DFT results

According to PBE, Sn₅SSeTe₃ in I4mm (on the lattice of Pb5SSeTe3) has an average nearest-neighbour interatomic distance of 2.910 Å and a mean distance between the tin site and the 6 closest atoms of 3.214 Å. According to TPSS, HfVTi₂Si₄ in Pmm2 has a DOS within ~0.2 eV of E_F of 0.533 states/eV per atom. At the revTPSS level, SnGe7 in P3m1 shows a calculated band gap of 0.0 eV. When SnGe7 (alloy, Fd-3m) is measured, the band gap is 0.49 eV (film, 4 K, photoluminescence peak). At the HSE06 level, ordered Hf₀.₅Zr₀.₅O₂ in Pc (at 7.5 GPa) shows a calculated band gap of 5.8 eV. At the MACE-MPA-0 (machine-learned potential) level, Ag2CeYSe4 in C2/m shows a G_VRH of 16.19 GPa and a Young's modulus (Voigt–Reuss–Hill average) of 43.79 GPa. According to PBE, Mg₄Zn₃O₇ in Imm2 (+3% biaxial strain in the (010) plane) has an average electron effective mass of 0.26 m_e. At the PBEsol level, Zr₄C₃N in Pm-3m shows a DOS within ~0.2 eV of E_F of 0.198 states/eV per atom. According to PBE, TiW in Cmmm (+2.4% uniaxial strain along [001]) has a distance from titanium to the furthest atom in its first coordination sphere of 2.784 Å and an average transverse strain of -0.702 %. At the rev-vdW-DF2 level, WTiS₃Te in P3m1 shows a DOS within ~0.2 eV of E_F of 0.604 states/eV per atom. According to HSE06, ordered SnS₀.₅Se₀.₅ in Fd-3m (remark: doubtful: it includes the strain energy of another functional's geometry) has a ΔE relative to the R-3m configuration of 0.012 meV per atom. At the LDA level, HfSSe in P3m1 shows a wavenumber of the lowest-lying optical phonon at the Brillouin zone centre (negative if imaginary) of 110.5 cm-1. According to r2SCAN, η-Hf₃N₂ (+2% uniaxial strain along [0001]) has a calculated band gap of 0.0 eV. According to PET-OMAD-S (machine-learned potential), HfO₂ in P4₂/nmc (+0.75% biaxial strain in the (001) plane) has a wavenumber of the lowest-lying optical phonon at the Brillouin zone centre (negative if imaginary) of 77.11 cm-1. According to PBE, KCu₂VSe₄ in Ama2 has a distance from selenium to the furthest atom in its first coordination sphere of 2.429 Å. According to PBE+D3(BJ), NbW2MoSe8 in Imm2 (+0.75% biaxial strain in the (010) plane) has a distance from selenium to the furthest atom in its first coordination sphere of 2.577 Å and an ε_⊥ (normal to the (010) plane) of -0.295 %. At the PET-MAD-S 1.6 (machine-learned potential) level, B₃NP₂ in P3m1 (remark: without LO-TO splitting) shows a maximum zone-center phonon frequency (no LO-TO splitting) of 1018 cm-1. At the PBEsol+D3(BJ) level, AuBiPF in P3m1 shows a DOS within ~0.2 eV of E_F of 0.505 states/eV per atom and an average Fermi velocity of 5.347 10⁵ m/s. At the r2SCAN level, ferroelectric LiTaO₃ shows an average volume per atom of 11 Å³ per atom. Experimentally, it has a volume of 10.57 Å³/atom (293 K, diffraction). At the MACE-MPA-0 (machine-learned potential) level, Ga2AlSb3 in I-4m2 (-2% biaxial strain in the (001) plane) shows a strain energy of 5.179 meV per atom and a mean in-plane stress (negative in compression) of -1.407 GPa. According to PBEsol, NbP in I4₁md (-2% biaxial strain in the (110) plane) has a strain energy of 19.32 meV per atom and a mean in-plane stress (negative in compression) of -10.09 GPa. At the PBEsol level, Cu3S2Se in P-6m2 (-3% biaxial strain in the (0001) plane) shows an average volume per atom of 17 Å³ per atom. According to LAK, BeFeNi₂ in P4/mmm (+2.25% biaxial strain in the (001) plane) has a calculated band gap of 0.0 eV. According to HSE06@PBE, Pb₃S₂Se in I4/mmm (+0.5% uniaxial strain along [001]) has a calculated band gap of 0.7 eV. According to PBE, MnCo3 in C2/m has a mean distance between the manganese site and the 12 closest atoms of 2.499 Å.